First-principles data

We ran r2SCAN0 on Sr2Bi2O5 (Pnma) (on the r2SCAN structure) and found that its calculated Eg^dir is 4.22 eV.
When tetragonal TiCu2Rb2S4 (P42/mcm, #132) is calculated with PBE0, the calculated Eg^dir is 3.78 eV.
When HfPtSn (F-43m) is calculated with revPBE, the calculated Eg^dir is 1.86 eV.
When Tl3PS4 (Pnma) (on the r2SCAN+rVV10 structure) is calculated with HSE06, the calculated Eg^dir is 2.63 eV. Experiment gives it a band gap of 2.0 eV (from S K emission and absorption edges, error 0.2 eV, X-ray emission and absorption).
When chalcopyrite copper aluminum disulfide is calculated with BLYP, the calculated Eg^dir is 1.49 eV. When it is measured, the band gap is 3.5 eV (chalcopyrite, 298 K).
We ran HSE06 on NdFeO3 (Pnma) (on the r2SCAN+U structure) (remark: 4f levels left out) and found that its calculated Eg^dir is 3.64 eV. In the lab, it shows an optical gap of 2.06 eV (orthorhombic).
When orthorhombic Cs2SO4 (cesium sulfate) (Pnma, #62) is calculated with B3LYP, the calculated Eg^dir is 6.90 eV.
We ran PBE on red lead (Pb3O4) and found that its calculated Eg^dir is 1.19 eV.
When cubic NaBrO3 (sodium bromate) (P213, #198) is calculated with PBE+D3, the calculated Eg^dir is 4.54 eV.
When orthorhombic SnMgSrSe4 (Fdd2, #43) is calculated with BEEF-vdW, the calculated Eg^dir is 1.85 eV.
When rhombohedral Fe2LuO4 (R-3m, #166) is calculated with r2SCANh, the calculated Eg^dir is 1.19 eV. In the lab, Fe2LuO4 (R-3m) shows a band gap of 0.5 eV (optical spectroscopy).
When vacancy-ordered double perovskite Cs2SnBr6 (Fm-3m) is calculated with B3LYP, the calculated Eg^dir is 2.86 eV.